Within SevenNet-l3i5 (machine-learned potential), CuCo2Pt6W3 (Cmmm, #65) is found to have a mean atomic volume of 14.4 A^3/atom.
Be6S5O (P31m, #157) (+1.6% biaxial strain in the (0001) plane) was studied in PBEsol, where its mean atomic volume equals 13.1 A^3/atom.
FrRhF6 (R-3) was studied in HSE06, where its mean atomic volume equals 20.3 A^3/atom.
AlLuK2O4 (P2/m, #10) was studied in PBEsol, where its mean atomic volume equals 13.2 A^3/atom.
NaCsPH (P3m1, #156) (at 3 GPa) was studied in optB88-vdW, where its mean atomic volume equals 23.6 A^3/atom.
full-Heusler GaMnCo2 (+4.5% uniaxial strain along [111]) was studied in LDA, where its mean atomic volume equals 11.1 A^3/atom.
WTiTa2Si4 (Pmm2, #25) was studied in r²SCAN+SOC, where its mean atomic volume equals 15.3 A^3/atom.
Rb2InScS4 (P2/m) was studied in PBEsol, where its mean atomic volume equals 24.2 A^3/atom.
In2YRbF6 (R3, #146) was studied in PET-OMat-S (machine-learned potential), where its mean atomic volume equals 23.5 A^3/atom.
Within r2SCAN, Ti3MoCN (Amm2, #38) is found to have a mean atomic volume of 12.5 A^3/atom.
Ag2Ga2GeO6 (C2/m) (at 9 GPa) was studied in PBEsol, where its mean atomic volume equals 11.6 A^3/atom.
MnGa2In6 (P-62m) was studied in PBEsol (remark: doubtful: it relaxed to a cell whose proportions differ from the given one's by over 8%), where its mean atomic volume equals 21.7 A^3/atom.
Within LAK, Al2B3N5 (R3m, #160) is found to have a mean atomic volume of 7.8 A^3/atom.
KGeO6I (P312, #149) was studied in PBEsol0, where its mean atomic volume equals 14.4 A^3/atom.
V4I5Br3 (Cm, #8) was studied in BEEF-vdW (remark: not the ground state), where its mean atomic volume equals 33.0 A^3/atom.
Within PET-OMat-S (machine-learned potential), Ba4CoCuO6 (C2/m) is found to have a mean atomic volume of 18.2 A^3/atom.
Within BEEF-vdW, NiCoB2 (Amm2, #38) (at 4 GPa) is found to have a mean atomic volume of 7.9 A^3/atom.
MgCdHg2Se4 (I-42m) was studied in PBEsol, where its mean atomic volume equals 28.1 A^3/atom.
GaAuTi (F-43m, #216) was studied in r²SCAN-L, where its mean atomic volume equals 18.7 A^3/atom.
Ag2AuCo (R3m, #160) was studied in EAM (force field), where its mean atomic volume equals 15.6 A^3/atom.
Within PBEsol, PbSn3Rh2 (Fmm2, #42) is found to have a mean atomic volume of 19.9 A^3/atom.
Measurements on unstrained HgTe (F-43m) find a volume of 33.50 Å³/atom (diffraction). Within LDA, HgTe (F-43m) (-3% biaxial strain in the (001) plane) is found to have a mean atomic volume of 32.9 A^3/atom.
Within rev-vdW-DF2, Li4AuNI2 (Immm) is found to have a mean atomic volume of 21.4 A^3/atom.
Within r²SCAN+D3(BJ), W2TiSb (P4_2/mmc, #131) is found to have a mean atomic volume of 16.4 A^3/atom.